According to r2SCAN, PdFeNaF6 (P312, trigonal) has a ΔHf of -2.29 eV per atom.
According to r2SCAN, PtMg (P4/mmm, tetragonal) has a total magnetic moment per atom of 0.00 Bohr magnetons per atom.
At the HSE06 with spin-orbit coupling level, BiCaCs (P4/nmm, tetragonal) shows an offset of the smallest direct gap above the band gap from the HSE06 hybrid functional with spin-orbit interaction of 0.12 eV.
Experiment gives MgH2 (rutile type, P42/mnm) a formation enthalpy of -74.5 kJ/mol (298 K). According to PBE, magnesium dihydride (MgH2) (Pnma, orthorhombic) has a ΔHf of -0.10 eV per atom.
At the r2SCAN level, Co2GeO4 (Fd-3m) shows a V/N of 10.3 A^3/atom.
According to r2SCAN, RhTiP (Pnma, orthorhombic) (non-spin-polarized) has a V/N of 13.7 A^3/atom.
According to r²SCAN+rVV10, rhombohedral zinc thioindate has a shear modulus of 21 GPa and a modulus of elasticity of 55 GPa.
According to r2SCAN, Ta4Hf2B13 (Cmmm, orthorhombic) (non-spin-polarized) has a density of 11.45 g cm⁻³, an E_coh of 7.29 eV per atom and a DOS at EF of 0.22 per eV per atom.
At the a test of r²SCAN+U's magnetic order (no splitting calculated) level, iron(II) pyroborate (Fe2B2O5) (P-1, triclinic) shows an average altermagnetic splitting ⟨ΔE⟩ from HSE06 of 0.000 eV.
Experiment gives SmN (Fm-3m) a net moment of 0.0175 μB/atom (roughly, with spin and orbital parts nearly cancelling). According to r²SCAN+rVV10, SmN (Fm-3m) (remark: 4f moments left out) has a total magnetic moment per atom of 0.00 Bohr magnetons per atom.
At the r2SCAN level, RbCuCd3S4 (I-4m2) shows a total magnetic moment per atom of 0.00 Bohr magnetons per atom.
At the a learned potential, on a structure that the potential relaxed and DFT didn't level, Sc5As6 (P-3m1, trigonal) shows a V_MLIP (MLIP-relaxed geometry, not DFT-relaxed) of 20.79 A^3/atom, a MLIP formation energy (MLIP-relaxed structure, no DFT relaxation) of -1.090 eV per atom and a ΔE_MLIP vs. competing phases (MLIP-relaxed, not DFT-relaxed) of 297 meV atom⁻¹.
According to HSE06, AuCs2OF (Cmcm, orthorhombic) has a calculated energy gap of 2.55 eV.
At the HSE06 level, ordered Mg0.5Zn0.5S (I-42d, tetragonal) shows a total magnetic moment per atom of 0.00 Bohr magnetons per atom.
According to r2SCAN, MoCr3Mg2O8 (R-3m, rhombohedral) has an energy advantage of parallel spin alignment over the best alternative arrangement of -117 meV per magnetic atom.
According to r2SCAN, Cd3SiO5 (P4/nmm) has a high-frequency dielectric constant ε∞ (r2SCAN) of 4.03.